{"formula": "Mg2Cd3Se3Te2", "sg": "R3m, No. 160", "xc": "r2SCAN+D3(BJ)", "remark": "doubtful: it includes the strain energy of another functional's geometry", "ΔHf [eV per atom]": -0.9}
{"formula": "C3I3N3", "sg": "R-3c", "case": "at 1.5 GPa", "xc": "r2SCAN+D3(BJ)", "remark": "doubtful", "mh* (harmonic average over directions) [m_e]": 2.389}
{"formula": "CO2", "sg": "Pbcn, No. 60", "case": "at 2 GPa", "xc": "HSE06+D3", "unit cell dimension a [Å]": 4.590, "lattice constant b [Å]": 6.062, "unit-cell parameter c [Å]": 5.634, "calculated density [g/cm³]": 1.865, "average nearest-neighbor distance [Å]": 1.161, "shortest C nearest-neighbour distance [Å]": 1.161, "observed": "CO2 (dry ice, Pa-3) at ambient pressure: density = 1560 kg/m³"}
{"formula": "C8H6Cl2N2", "sg": "Pca21, No. 29", "xc": "rVV10", "ΔHf [eV per atom]": -0.2}
{"formula": "Y2S3", "sg": "Fddd, No. 70", "case": "at the lattice parameters of Sc2S3", "xc": "r2SCAN meta-GGA", "calculated E_gap [eV]": 1.4, "observed": "unstrained Y2S3 (monoclinic, P21/m): band gap = 2.58 eV"}
{"formula": "Pb3S2Te", "sg": "P-3m1, No. 164", "case": "P-3m1 ordered phase, 33% dissimilar pairs", "xc": "HSE06 hybrid DFT", "unit cell dimension a [Å]": 4.344, "unit-cell parameter c [Å]": 10.65, "calculated density [g/cm³]": 7.761, "average nearest-neighbor distance [Å]": 3.038}
{"formula": "Li2MgBr4", "sg": "Cmmm, No. 65", "case": "uniaxial strain ε = +0.8% along [010]", "xc": "HSE06 hybrid DFT", "maximum distance from Br to its first-shell neighbors [Å]": 2.785, "average lateral strain [%]": -0.220}
{"formula": "Ba2CPNIBr", "sg": "Pm, No. 6", "xc": "DFT (PBEsol)", "V/N [Å³/atom]": 31}
{"formula": "CaLaInSn", "sg": "Amm2", "xc": "AM05", "remark": "doubtful: it includes the strain energy of another functional's geometry", "ΔHf [eV per atom]": -0.6}
{"formula": "Pb3Be3S2Se4", "sg": "Cm", "case": "+0.75% uniaxial strain along [010]", "xc": "r2SCAN meta-GGA", "threshold energy for strong absorption (10 per micrometer) [eV]": 2.424, "reflectance (589 nm) [%]": 28.75, "RI at 589 nm": 3.278, "imaginary part of the refractive index at 589 nm": 0.319, "RI at 193 nm": 1.793, "imaginary part of the refractive index at 193 nm": 1.924}
{"formula": "GeSe2", "sg": "Pbcn, No. 60", "xc": "vdW-DF-cx", "D(E) averaged from about 0.4 eV below to about 0.4 eV above EF [states/eV per atom]": 0.139}
{"formula": "C15H26O3S", "sg": "P1, No. 1", "case": "at 1.5 GPa", "xc": "rVV10", "remark": "doubtful", "mh* (harmonic average over directions) [m_e]": 5.321}
{"formula": "ZrTiCo2", "sg": "Fm-3m, No. 225", "xc": "BEEF-vdW", "D(E) averaged from about 0.4 eV below to about 0.4 eV above EF [states/eV per atom]": 1.058, "spin polarization ratio near the Fermi energy [%]": 24.06, "maximum atom-resolved spin moment [μ_B]": 1.056}
{"formula": "C6H8N10O10", "sg": "P-1, No. 2", "case": "-0.8% (010) biaxial strain", "xc": "HSE06+D3", "maximum distance from H to its first-shell neighbors [Å]": 1.029, "perpendicular strain ε⊥ along the (010) normal [%]": 0.764}
{"formula": "Mg2HgS2Te", "sg": "Cmc21, No. 36", "xc": "HSE06 hybrid DFT", "calculated E_gap [eV]": 2.5}
{"formula": "Zn2CdPb4STe6", "sg": "Cm, No. 8", "case": "at the lattice parameters of Zn2CdHg4STe6", "xc": "HSE06 hybrid DFT", "calculated E_gap [eV]": 1.0}
{"formula": "Ca5Cd4Al", "sg": "P4/mmm, No. 123", "xc": "r2SCAN meta-GGA", "calculated density [g/cm³]": 4.101, "average nearest-neighbor distance [Å]": 3.278, "unit cell dimension a [Å]": 3.804, "unit-cell parameter c [Å]": 18.95, "avg. 1NN shell distance (Cd site) [Å]": 3.439}
{"formula": "Y2Cr2C3", "sg": "C2/m, No. 12", "case": "+2% (001) biaxial strain, out-of-plane dimension fixed", "xc": "HSE06 hybrid DFT", "calculated E_gap [eV]": 0.0}
{"formula": "In2BP2As", "sg": "I-4m2", "xc": "DFT (PBEsol)", "B0 [GPa]": 80}
{"formula": "HfZr2S2Te4", "sg": "Cm, No. 8", "case": "+1.2% (001) biaxial strain", "xc": "r2SCAN+D3(BJ)", "E_strained − E_unstrained [meV per atom]": 2.327, "half-trace of the in-plane stress tensor (compression negative) [GPa]": 1.222}
{"formula": "VO2", "sg": "Fm-3m, No. 225", "xc": "DFT (PBEsol)", "second-order elastic constant C12 [GPa]": 127.0, "second-order elastic constant C44 [GPa]": 67.38, "maximum atom-resolved spin moment [μ_B]": 1.111, "isotropic Poisson ratio (VRH)": 0.322, "longitudinal acoustic velocity (polycrystalline average) [km/s]": 9.075, "transverse acoustic velocity vT in polycrystalline form [km/s]": 4.646}
{"formula": "C4Cl3CoO4Pb", "sg": "R3, No. 146", "case": "at the lattice parameters of C4Cl3CoO4Sn", "xc": "M11", "calculated Eg (direct) [eV]": 8.517}
{"formula": "C2H8CdN2O4Te2", "sg": "P21/c, No. 14", "case": "at 8 GPa", "xc": "HSE06 hybrid DFT", "calculated Eg (direct) [eV]": 2.992, "mh* (harmonic average over directions) [m_e]": 1.327}
{"formula": "W5Mo4", "sg": "I4/mmm, No. 139", "case": "uniaxial strain ε = +4.5% along [110]", "xc": "EAM (force field)", "E_strained − E_unstrained [meV per atom]": 35.18, "uniaxial stress (+ tensile, − compressive) [GPa]": 15.88}
{"formula": "Cs2KRhCl6", "sg": "Fm-3m, No. 225", "xc": "DFT (PBEsol)", "mh* (harmonic average over directions) [m_e]": 3.559, "median of the energy distribution of optical transitions [eV]": 8.213}
{"formula": "HfCoSi", "sg": "R-3m, No. 166", "xc": "r2SCAN meta-GGA", "V/N [Å³/atom]": 16}
{"formula": "HMnOBr", "sg": "Cmc21, No. 36", "xc": "HSE06 hybrid DFT", "total magnetic moment per atom [Bohr magnetons per atom]": 0.0}
{"formula": "Ag2NiGeSe4", "sg": "I-4, No. 82", "case": "FM state", "xc": "HISS", "remark": "doubtful", "V/N [Å³/atom]": 25}
{"formula": "Sn2Cu5S7", "sg": "C2, No. 5", "case": "+1.2% (100) biaxial strain", "xc": "r2SCAN meta-GGA", "maximum distance from Cu to its first-shell neighbors [Å]": 2.332, "perpendicular strain ε⊥ along the (100) normal [%]": -1.408}
{"formula": "stannite Cu2HgGeS4", "sg": "I-42m, No. 121", "case": "-3% (110) biaxial strain, out-of-plane dimension fixed", "xc": "HISS", "calculated Eg (direct) [eV]": 1.731, "observed": "unstrained Cu2HgGeS4 (high-temperature orthorhombic, Pmn21): band gap = 1.6 eV"}
{"formula": "MnPdSb4", "sg": "P2/m, No. 10", "case": "uudd state", "xc": "HSEsol", "remark": "doubtful: it includes the strain energy of another functional's geometry", "relative total energy (ferromagnetic start = 0) [meV per Mn atom]": -5.022}
{"formula": "åkermanite (Ca2MgSi2O7)", "xc": "rigid-ion Morse (force field)", "V/N [Å³/atom]": 13, "observed": "volume = 12.81 Å³/atom (300 K, diffraction)"}